Computed values

r2SCAN-L predicts that In3Ga2P4As [Imm2] (-1.5% biaxial strain in the (001) plane) has a V/N of 23.7 Å³ per atom. DFT-PBEsol gives Pd5Ge7 [I4mm] (remark: without LO-TO splitting) a maximum zone-center phonon frequency (no LO-TO splitting) of 261 cm^-1. DFT (r2SCAN) predicts that AuCa₂B [R3m] (remark: doubtful) has a ρλ figure of merit for c-axis transport of 31.00 10⁻¹⁶ Ω m². PET-OMAD-S (machine-learned potential) predicts that Sn₂PdLa₅ [I4/mmm] has an elastic Debye temperature θ_D of 165.8 K. DFT (r2SCAN) predicts that AlCo₇ [Fm3̄m] (under uniaxial strain of -1.5% in the [001] direction) (remark: without LO-TO splitting) has a maximum zone-center phonon frequency (no LO-TO splitting) of 381 cm^-1. hybrid DFT (HSE06) predicts that SnPb₂MgSe₄ [C2/m] has a calculated band gap of 0.74 eV. DFT-PBEsol gives ZnCuLaGe₂ [I4̄m2] an E_form of -0.55 eV per atom. hybrid DFT (HSE06) predicts that Ga₅P₃AsSb [R3m] has a calculated band gap of 0.60 eV. DFT-PBEsol predicts that ZnBa₂O₃ [Cmc2₁] has an ε(0) of 23.9. Experimentally, GaCo2Fe (Fm-3m) has a saturation moment per atom of 1.3 μB (low temperature compared to Tc, SQUID magnetometry). DFT (LDA) gives GaCo₂Fe [Fm3̄m] a net magnetic moment μ of 1.23 μB/atom. DFT (LDA) predicts that InNiFeNb [Imm2] has a mean density of states in a window of roughly ±0.4 eV centred on E_F of 0.901 states/eV per atom, a spin polarization P close to the Fermi level of -8.35 % and a maximum spin magnetic moment on a single atom of 1.199 μ_B. DFT-PBEsol gives BaCsN₃O₆ [R3] an ε(0) of 7.4. evGW0@r2SCAN predicts that Ga₁₂Ru₃Fe [Amm2] ((001)-plane biaxial strain: +3.6%, cell clamped out of plane) has a calculated band gap of 0.41 eV. r2SCAN+SOC predicts that In4GaPAs4 [Imm2] has a V/N of 26.7 Å³ per atom. PBEsol+SOC predicts that Ni6AgSb [P-6m2] has a mean density of states in a window of roughly ±0.2 eV centred on E_F of 1.363 states/eV per atom, a maximum spin magnetic moment on a single atom of 0.163 μ_B and a largest absolute orbital contribution to an atom's magnetic moment of 0.016 μ_B. r2SCAN+rVV10+SOC predicts that Pb₂Na₂S₃ [C2/m] (under uniaxial strain of +1.5% in the [001] direction) has a calculated band gap of 1.10 eV. DFT-PBEsol predicts that ZnCd₃S₃Se [R3m] has a c13 of 44.03 GPa, a c33 of 101.6 GPa, a c44 of 17.31 GPa, a Poisson's ratio (Voigt–Reuss–Hill average) of 0.356, a longitudinal sound velocity v_l (polycrystalline) of 4.222 km/s and a polycrystalline transverse sound velocity of 1.997 km/s. r2SCAN-L gives Al₃PtTi₂ [P3m1] a V/N of 16.1 Å³ per atom. hybrid DFT (HSE06) gives SnGa₄Sb₂Te [I4̄2m] (pressure: 2 GPa) a calculated direct band gap of 0.937 eV. DFT-PBEsol predicts that AlGa₂InAs₄ [Amm2] (under uniaxial strain of -2% in the [100] direction) has a wavenumber of the lowest-lying optical phonon at the Brillouin zone centre (negative if imaginary) of 41.44 cm^-1. hybrid DFT (HSE06) predicts that Al₂AuPt₃Y₂ [P3m1] (fixed Y₂Pt₃NiAl₂ cell) has a mean density of states in a window of roughly ±0.2 eV centred on E_F of 0.457 states/eV per atom. Experiment gives CO2 (Pa-3) a volume of 14.82 Å³/atom (150 K, diffraction). r2SCAN+D3(BJ) predicts that CO₂ (carbon dioxide) [Pnma] (remark: doubtful) has a V/N of 14.0 Å³ per atom. DFT-PBEsol gives AlMgSiN₃ [P2₁] a B_0 of 186 GPa. MACE-MPA-0 (machine-learned potential) gives HgTe (mercury telluride) [F4̄3m] ((001) plane strained biaxially by -1.5%) an elastic strain energy of 2.042 meV atom⁻¹ and a mean in-plane stress (negative in compression) of -0.589 GPa. DFT-PBEsol predicts that Mg2Cd5S7 [R3m] (remark: without LO-TO splitting) has a maximum zone-center phonon frequency (no LO-TO splitting) of 382 cm^-1. N12 gives hexagonal InNi₃ ((112̄0) plane strained biaxially by +4.5%) a mean density of states in a window of roughly ±0.2 eV centred on E_F of 1.345 states/eV per atom, a spin polarization P close to the Fermi level of -17.40 % and a maximum spin magnetic moment on a single atom of 0.093 μ_B. r2SCAN+D3(BJ)-ATM gives La₂SrS₂H₄ [I4/mmm] an E_form of -1.47 eV per atom. hybrid DFT (HSE06) gives GaCu₂Zr [Fm3̄m] an E_form of -0.35 eV per atom. PET-MAD-S 1.6 (machine-learned potential) gives MgK₂I₄ [I4/mmm] an E_form of -1.60 eV per atom. DFT-PBEsol gives ZnO₂ (zinc peroxide) [Pa3̄] ((110) plane strained biaxially by +1%) an elastic strain energy of 1.541 meV atom⁻¹ and a mean in-plane stress (negative in compression) of 2.551 GPa. PET-OMAD-S (machine-learned potential) gives Zn₂Cu₂MgSr [P3̄m1] a B_0 of 54 GPa. hybrid DFT (HSE06) predicts that Ge₃Sn₃C₂ [Pmm2] has a mean density of states in a window of roughly ±0.2 eV centred on E_F of 0.166 states/eV per atom.